Computed values

DFT (PBEsol) predicts that Al1 Fe1 Ni1 Ta1 (F4̄3m) has a lowest optical phonon frequency at Γ (imaginary shown as negative) of 179.9 1/cm.
evGW@r2SCAN predicts that SnCl₂ (tin(II) chloride) (C2/m) has a calculated direct gap Eg,dir of 4.075 eV. In experiments on SnCl2 (Pnma), the band gap is 3.9 eV (300 K, diffuse reflectance).
r2SCAN meta-GGA gives Cs1 Li1 S2 Zn1 (C2/c) an electron effective mass of 0.31 m₀.
PET-OMAD-S (machine-learned potential) predicts that ordered Ba₀.₅Sr₀.₅MoO₄ (Pm) (biaxially strained by -1.6% in the (100) plane) has a lowest optical phonon frequency at Γ (imaginary shown as negative) of 41.58 1/cm.
SevenNet-l3i5+D3(BJ) (machine-learned potential) gives ordered Mg₀.₅Hg₀.₅Se₀.₇₅Te₀.₂₅ (P3m1) (+2% (0001) biaxial strain, out-of-plane dimension fixed) a lowest optical phonon frequency at Γ (imaginary shown as negative) of 20.23 1/cm.
r2SCAN+D3(BJ)-ATM predicts that Si1 Ti1 Zn2 (C2/m) has a N(E) within ~0.4 eV of EF of 0.306 states/eV per atom.
SevenNet-0 (machine-learned potential) gives Pb1 Te3 (P4/mmm) a formation enthalpy of -0.18 eV/atom.
rev-vdW-DF2 predicts that LiTl4Br3I2 (C2/m) has a formation enthalpy of -1.09 eV/atom.